Calculated properties

VO2 (space group P21/c) | r2SCAN | formation energy -2.61 eV/atom; vs experiment: formation enthalpy -718 kJ/mol (distorted TiO2 type)
SrRu2Si (space group Cmcm) | r2SCAN | formation energy -0.41 eV/atom
Ru2B3 (space group P63/mmc) | revTPSS | net magnetic moment 0.00 μB/atom
Eu₃Dy₂Si₃ (space group Pnma) | r2SCAN (remark: 4f moments left out; the magnetic order is undecided) | net magnetic moment 2.64 μB/atom
Mn₂GeWO₆ (space group P1) | r2SCAN+U | density 6.87 g/cm³ | energy above competing phases 95 meV/atom
AlPON2 (space group Cc) | r2SCAN | density 2.77 g/cm³ | cohesive energy 5.50 eV/atom
BiVO₄ (space group P2₁/m) | r2SCAN | shear modulus 44 GPa | Young's modulus 106 GPa
Bi₂PdHfSe₆ (space group P2₁) | r2SCAN+rVV10 | volume 25.8 Å³/atom
rock-salt ThC | r2SCAN | mean linear thermal expansion at 300 K in the full quasi-harmonic approximation by r2SCAN 10.2 10⁻⁶/K | share of the positive part of the expansion at 300 K that modes with a negative Grüneisen parameter cancel, by r2SCAN 0.00 %; vs experiment: linear thermal expansion coefficient 6.53 10⁻⁶/K (295 to 1173 K, lattice parameter against temperature)
Ra₂BaWO₆ (space group Fm-3m) | HSE06 | calculated band gap 4.08 eV
CrVO₃ (space group R-3) | r2SCAN+U | net magnetic moment 0.00 μB/atom
Co3Cu5 (space group P4/mmm) | r2SCAN | volume 11.2 Å³/atom